crystal; space group; case; functional; remark; result; observed
ZrNbB4; Pmma; 2 + 2 superlattice; r²SCAN; -; "ρ_calc 6.457 g/cm^3; average distance from each atom to its closest neighbor 2.018 Å; lattice parameter a 3.132 Å; b lattice parameter 3.452 Å; cell parameter along the c axis 10.82 Å; avg. distance from Zr to its 12 NNs 2.509 Å"; -
ScHfSnN; P63mc; -; PBEsol; -; atomic volume 16.3 Å³ per atom; -
ZrTa2C; Cmmm; -; HSE06; -; "density of states within about 0.2 eV of the Fermi energy 0.475 states/eV per atom; average vF 4.389 10⁵ m/s"; -
Na2MnGeS4; I-4; -; r²SCAN+rVV10; -; electron effective mass m* 2.14 m0; -
Hf2CuGa; Fm-3m; -; PET-MAD-S 1.6 (machine-learned potential); -; wavenumber of the lowest-lying optical phonon at the Brillouin zone centre (negative if imaginary) 112.6 cm^-1; -
CaY2Cu2Au; I4mm; with the lattice vectors of CaY2Pt2Au; MACE-MPA-0 (machine-learned potential); without LO-TO splitting; ω_max(Γ) 183 cm^-1; -
Ga2SeS; R3m; under uniaxial strain of -1% in the [1-100] direction; r²SCAN+D3(BJ); -; wavenumber of the lowest-lying optical phonon at the Brillouin zone centre (negative if imaginary) 19.72 cm^-1; -
CaYC4; Cmmm; under uniaxial strain of +3% in the [001] direction; PBEsol; -; wavenumber of the lowest-lying optical phonon at the Brillouin zone centre (negative if imaginary) 91.64 cm^-1; -
Zr3SSeTe4; P3m1; -1% biaxial strain parallel to (0001); LDA; -; atomic volume 25.7 Å³ per atom; -
Bi3AlS6; R3m; -; LDA; doubtful: it includes the strain energy of another functional's geometry; E_f -0.56 eV/atom; -
In6As5Sb; P-4m2; -; PET-OMat-S (machine-learned potential); -; atomic volume 30.8 Å³ per atom; -
KAgF6; R-3m; P = 6 GPa; PBEsol; doubtful; "direction-averaged optical dielectric constant 3.804; isotropically averaged refractive index n(λ → ∞) 1.950"; -
HfTaNbC3; P3m1; -1.2% biaxial strain parallel to (11-20); PBEsol; -; "electron-phonon mass enhancement parameter λ 0.539; conduction-electron mean free path at 300 K 6.409 nm"; -
Na2GeBrCl3; Amm2; -; HISS; -; theoretical VBM–CBM gap 4.26 eV; -
Zr2NbCo2; Immm; +3.6% biaxial strain parallel to (001); rVV10; -; density of states within about 0.2 eV of the Fermi energy 0.905 states/eV per atom; -
In3Al2N2As3; R3m; -; PBEsol; -; density of states within about 0.2 eV of the Fermi energy 0.074 states/eV per atom; -
CaBiSbF8; Cm; -; HSE06+D3(BJ); -; theoretical minimum direct band gap 6.212 eV; -
BaCoIrAs2; F222; -; PET-OMat-S (machine-learned potential); -; "highest Γ-point phonon frequency of the simulation cell 250.6 cm^-1; mixing energy relative to BaIr2As2 and BaCo2As2 in the I4/mmm structure 16.80 meV atom⁻¹"; -
Ca2ScNbO6; Fm-3m; -; BEEF-vdW; -; wavenumber of the lowest-lying optical phonon at the Brillouin zone centre (negative if imaginary) -216.1 cm^-1; -
LaScPt2; Amm2; -; r²SCAN+SOC; -; E_f -1.17 eV/atom; -
CaRhSi; P4/nmm; -; MACE-MPA-0 (machine-learned potential); without LO-TO splitting; ω_max(Γ) 300 cm^-1; -
SnN; P-62m; -; r²SCAN; without LO-TO splitting; ω_max(Γ) 415 cm^-1; -
InGa4AlNAs5; Cm; on the lattice of InGa4AlNP5; PBEsol; -; theoretical VBM–CBM gap 0.00 eV; -
SrRh2B2N; I4/mmm; -; SevenNet-l3i5 (machine-learned potential); -; K0 159 GPa; -
defect chalcopyrite manganese gallium sulfide; -; -3% biaxial strain parallel to (001); PBEsol; -; atomic volume 20.4 Å³ per atom; unstrained MnGa2S4 (C2/c): volume 20.77 Å³/atom (diffraction)
WTiSe3Te; P3m1; -; rev-vdW-DF2; -; atomic volume 22.8 Å³ per atom; -
Ba2SrWO6; Fm-3m; with the lattice vectors of Ba2CaWO6; HSE06; -; wavenumber of the lowest-lying optical phonon at the Brillouin zone centre (negative if imaginary) -159.3 cm^-1; -
cadmium monosulfide; P63mc; P = 3 GPa; PBEsol; doubtful; "direction-averaged optical dielectric constant 6.346; isotropically averaged refractive index n(λ → ∞) 2.519"; CdS (wurtzite, P63mc) at ambient pressure: electronic permittivity 5.31, refractive index 2.529
Sn3Si7; I-4m2; at 1 GPa; PET-OMAD-S (machine-learned potential); without LO-TO splitting; ω_max(Γ) 473 cm^-1; -
Rb2AuCuTe2; C2/m; -; PET-OMAD-S (machine-learned potential); -; wavenumber of the lowest-lying optical phonon at the Brillouin zone centre (negative if imaginary) 16.17 cm^-1; -
Ti2Au2In3Ga; Fmmm; -; HSE06; -; K0 112 GPa; -
delafossite silver aluminium oxide; R-3m; +3% shear, axes [0001] and [11-20]; r²SCAN; -; theoretical minimum direct band gap 3.376 eV; -